Simulation summary

With PBEsol, we obtain for AuAsO2 (space group P21/m) (+0.8% biaxial strain in the (001) plane) an atomic volume of 14.6 Å3/atom.
With MS2, we obtain for silver thiophosphate (space group P-43m) an atomic volume of 21.8 Å3/atom. In the lab, Ag3PS4 (Pmn21) shows a volume of 21.32 Å³/atom (diffraction).
With PET-OMAD-S (machine-learned potential), we obtain for ordered Cu2Al0.5Ga0.5S3 (space group Cm) (+1.2% biaxial strain in the (001) plane) an atomic volume of 18.0 Å3/atom.
Calculations on Ti2Si3 (space group P6_3/mmc) with PET-OMat-S (machine-learned potential) yield an atomic volume of 16.5 Å3/atom.
With r²SCAN+D3(BJ), we obtain for zirconium molybdate (space group C2/m) an atomic volume of 14.6 Å3/atom. Experiment gives ZrMo2O8 (C2/c) a volume of 13.00 Å³/atom (diffraction).
Calculations on SrLaAg2P2 (space group P-3m1) with r²SCAN+SOC yield an atomic volume of 23.0 Å3/atom.
With MS-PBEl, we obtain for Nb4B2SnTe (space group P-6m2) (+2.4% uniaxial strain along [11-20]) an atomic volume of 16.6 Å3/atom.
With PET-OMAD-S (machine-learned potential), we obtain for V4ZnGeC2 (space group P-6m2) an atomic volume of 11.5 Å3/atom.
With r²SCAN, we obtain for Cu2Zn3O5 (space group R3m) an atomic volume of 11.6 Å3/atom.
With PET-OMat-S (machine-learned potential), we obtain for Si5GeSn4 (space group I-4m2) (at 4 GPa) an atomic volume of 25.1 Å3/atom.
With r²SCAN-L, we obtain for NiAgIn4 (space group P4/mmm) (at 3 GPa) an atomic volume of 21.3 Å3/atom.
Calculations on MgZn8 (space group I4/mmm) with HSE06 yield an atomic volume of 15.8 Å3/atom.
With HSE06, we obtain for ZnSnO3 (space group Amm2) an atomic volume of 16.8 Å3/atom.
With PET-OMat-S (machine-learned potential), we obtain for rhombohedral Bi (space group R-3m) (+1.6% biaxial strain in the (11-20) plane) an atomic volume of 37.4 Å3/atom. Experimentally, unstrained Bi (R-3m) has a volume of 35.38 Å³/atom (diffraction).
With PBEsol, we obtain for Ca2Mg3Pd2 (space group C2/m) (-1% biaxial strain in the (001) plane) an atomic volume of 22.0 Å3/atom.
Calculations on ordered SrS0.25Se0.75 (space group Pmmm) with r²SCAN+D3(BJ)-ATM yield an atomic volume of 29.6 Å3/atom.
With CHGNet 0.3.0 (machine-learned potential), we obtain for Ag3AlGa2O6 (space group C2/m) an atomic volume of 12.2 Å3/atom.
With SevenNet-0 (machine-learned potential), we obtain for Sr2GaO4 (space group I4/mmm) an atomic volume of 14.0 Å3/atom.
With BEEF-vdW, we obtain for CaBi2HfO6 (space group R3) (-3.6% biaxial strain in the (0001) plane) an atomic volume of 14.9 Å3/atom.
With MACE-MPA-0 (machine-learned potential), we obtain for MnCr2CuN (space group P4/mmm) an atomic volume of 10.9 Å3/atom.
Calculations on Rb2LiTcO4 (space group I-4) with HSE06 yield an atomic volume of 16.9 Å3/atom.
With LDA, we obtain for Tl2PtIBr5 (space group I4mm) an atomic volume of 28.4 Å3/atom.
With LDA, we obtain for Sc4As3Te (space group Cmmm) an atomic volume of 20.4 Å3/atom.
With r²SCAN+D4, we obtain for MgCd6O7 (space group Imm2) an atomic volume of 15.4 Å3/atom.